Simulation summary

Calculations on Y₂C electride [R3̄m] (under biaxial strain of -1.6% in the (0001) plane) with PBEsol yield a mean atomic volume of 21.7 A^3/atom. When unstrained Y2C (R-3m) is measured, the volume is 22.71 Å³/atom (diffraction).
With r2SCAN, we obtain for MoMgSrBaO₆ [F4̄3m] a mean atomic volume of 12.8 A^3/atom.